Q: What does MACE-MPA-0 (machine-learned potential) give for rhombohedral PtGa2SrO6 (No. 148)?
A: The atomic volume is 14.0 Å3/atom.

Task: estimate the rVV10 result for C14H8O2 (P21/c) (at 1.5 GPa).
Answer: atomic volume 8.8 Å3/atom
Measurements on C14H8O2 (P21/c) at ambient pressure find a volume of 10.00 Å³/atom (diffraction).

Q: What does LDA give for tetragonal PdAu3 (No. 139)?
A: The atomic volume is 16.0 Å3/atom.

Q: What does HSE06 give for CaPb4Te2Se3 (Cm)?
A: The atomic volume is 31.1 Å3/atom.

Task: estimate the r²SCAN result for orthorhombic Cu2ZnO3 (No. 65).
Answer: atomic volume 10.3 Å3/atom

Task: estimate the r²SCAN result for orthorhombic AuCu5Co4Hf6 (No. 38) (at 8 GPa).
Answer: atomic volume 14.8 Å3/atom

Q: What does MACE-MPA-0+D3(BJ) (machine-learned potential) give for cubic double perovskite NbYBa2O6 (-0.5% uniaxial strain along [111])?
A: The atomic volume is 15.4 Å3/atom.
In experiments on unstrained NbYBa2O6 (Fm-3m), the volume is 14.99 Å³/atom (diffraction).

Task: estimate the MACE-MPA-0 (machine-learned potential) result for orthorhombic CuAg2Li3 (No. 38) (-3% biaxial strain in the (001) plane).
Answer: atomic volume 15.3 Å3/atom

Task: estimate the CHGNet 0.3.0 (machine-learned potential) result for rhombohedral Ru3SrBa2O9 (No. 166) (at 3 GPa).
Answer: atomic volume 13.6 Å3/atom

Task: estimate the PBEsol result for tetragonal Ti5Se4 (No. 87).
Answer: atomic volume 17.5 Å3/atom

Task: estimate the LDA result for cubic Mg2Pu (No. 227).
Answer: atomic volume 23.3 Å3/atom

Task: estimate the PBEsol result for tetragonal Ni2NbSi2 (No. 139).
Answer: atomic volume 12.7 Å3/atom

Task: estimate the PBEsol result for cubic Pt7Ge (No. 225) (+2% uniaxial strain along [110]).
Answer: atomic volume 15.0 Å3/atom

Task: estimate the PET-OMat-S (machine-learned potential) result for monoclinic LiZr4 (No. 12).
Answer: atomic volume 21.5 Å3/atom

Q: What does r²SCAN give for Ga2Al8P4Sb5As (C2) (+2% biaxial strain in the (001) plane)?
A: The atomic volume is 25.4 Å3/atom.

Task: estimate the r²SCAN result for rhombohedral Sc2C3N6 (No. 167).
Answer: atomic volume 13.5 Å3/atom

Q: What does PBEsol give for monoclinic Ir2Co5 (No. 12)?
A: The atomic volume is 11.3 Å3/atom.

Task: estimate the PBEsol result for orthorhombic NiTaB (No. 63) (at 8 GPa).
Answer: atomic volume 10.6 Å3/atom

Q: What does r2SCAN+D3(BJ) give for triclinic C4H4TlI3N2 (No. 2)?
A: The atomic volume is 20.7 Å3/atom.

Q: What does SevenNet-l3i5 (machine-learned potential) give for cubic SnInTa6 (No. 200)?
A: The atomic volume is 19.0 Å3/atom.

Q: What does SevenNet-l3i5 (machine-learned potential) give for tetragonal Pt4Ni3Co (No. 139)?
A: The atomic volume is 13.4 Å3/atom.

Q: What does MACE-MPA-0 (machine-learned potential) give for InPd2SnBi (C2/m)?
A: The atomic volume is 23.2 Å3/atom.

Task: estimate the SevenNet-l3i5+D3(BJ) (machine-learned potential) result for tetragonal PICl6 (No. 113) (at 4 GPa).
Answer: atomic volume 24.4 Å3/atom

Q: What does PET-OMat-S (machine-learned potential) give for orthorhombic Nb2HfP (No. 63)?
A: The atomic volume is 17.6 Å3/atom.